Mo2WRu4Co in C2/m, at 10 GPa | DFT-r2SCAN | calculated electronic band gap: 0.00 eV
ZrSeTe in #24 | GW (G0W0@r2SCAN) | calculated electronic band gap: 2.15 eV
PtTiGe2 in #26, +3% [010] uniaxial strain | optB88-vdW (remark: doubtful: it relaxed to a cell whose proportions differ from the given one's by over 8%) | calculated electronic band gap: 0.00 eV
PbMg3SrN4 in #8, +3% [001] uniaxial strain | DFT-r2SCAN | calculated electronic band gap: 0.75 eV
As2S2Se in #160, ε_biax = -1% in the (0001) plane | HSE06+D3 | calculated electronic band gap: 1.29 eV; vs experiment: unstrained As2S2Se (amorphous): optical gap = 2.1 eV
ZrHf2GeO8 in Cm | DFT-HSE06 | calculated electronic band gap: 5.43 eV
Ba2LaCoO6 in Fm-3m, +2% biaxial strain in the (001) plane | SCAN | calculated electronic band gap: 0.00 eV
AlGaZnSe3Te in #1 | DD-r2SCANH | calculated electronic band gap: 2.74 eV
CTe2 in #167, at p = 1 GPa | HSE06+D3 | calculated electronic band gap: 1.32 eV
tetragonal scheelite BiVO4 in I41/a | r2SCANh | calculated electronic band gap: 3.27 eV
Cd3Ag2Au4 in #12, ε_biax = -2.4% in the (010) plane | r2SCAN+D3(BJ) | calculated electronic band gap: 0.00 eV
Al3Ti2Hf2 in #191, +3% strain along [1-100], no Poisson relaxation | DFT-HSE06 | calculated electronic band gap: 0.00 eV
Mg2C3 in #12 | DFT-HSE06 | calculated electronic band gap: 2.36 eV
In2Ni5 in #66, ε_biax = +3% in the (001) plane | HSE12s | calculated electronic band gap: 0.00 eV
C8H7SbS2 in #4 | rVV10 | calculated electronic band gap: 0.47 eV
MnWTi in #107, ε_biax = +2% in the (110) plane | DFT (LDA) | calculated electronic band gap: 0.00 eV
C2H4Sb4 in #9 | HSE06+D3 | calculated electronic band gap: 1.35 eV
In2Bi2Sb2Se9 in #12 | HSE06+D3(BJ) | calculated electronic band gap: 0.77 eV
C5H5Br2N in #29 | optB86b-vdW | calculated electronic band gap: 2.39 eV
C2N2O6S2 in #15, at p = 3 GPa | HSE06+D3(BJ) | calculated electronic band gap: 5.31 eV
CO2 in P42/mnm | DFT-PBEsol | calculated electronic band gap: 0.63 eV
SnAl4SiTe2 in #82, ε_biax = +1% in the (001) plane | SOGGA11-X | calculated electronic band gap: 3.13 eV
paraelectric Al2BaO4, +1.2% [0001] uniaxial strain | B3PW91 | calculated electronic band gap: 6.00 eV; vs experiment: Al2BaO4 (P63): optical gap = 6.5 eV (roughly, at 10 K, by ultraviolet excitation spectroscopy, on a powder)
C in Ia-3 | MS2 | calculated electronic band gap: 3.17 eV; vs experiment: C (diamond, Fd-3m): band gap = 5.5 eV (298 K)
Nb8Ru in I4/mmm | DFT-r2SCAN | calculated electronic band gap: 0.00 eV
PtSrF6 in #225, (001) biaxial strain, ε∥ = +4.5%, ε⊥ = 0 | DFT (LDA) | calculated electronic band gap: 2.35 eV
LiSe8 in Cm | rMS-RPBEl | calculated electronic band gap: 0.00 eV
Ti2AlRuN4 in P-6m2 | r2SCAN+D3(BJ)-ATM | calculated electronic band gap: 0.00 eV
InAlB8P6Sb4 in #6, +2% [010] uniaxial strain | M06-SX | calculated electronic band gap: 0.83 eV
In2AsPS6 in #44 | DFT-HSE06 | calculated electronic band gap: 2.02 eV
InCr2MoB4 in #47 | DFT-HSE06 | calculated electronic band gap: 0.00 eV
Ruddlesden–Popper Sr3Ti2O7 in I4/mmm, +1.5% biaxial strain in the (100) plane | vdW-DF-cx | calculated electronic band gap: 1.93 eV; vs experiment: unstrained Sr3Ti2O7 (I4/mmm): band gap = 3.14 eV (powder, UV-visible diffuse reflectance)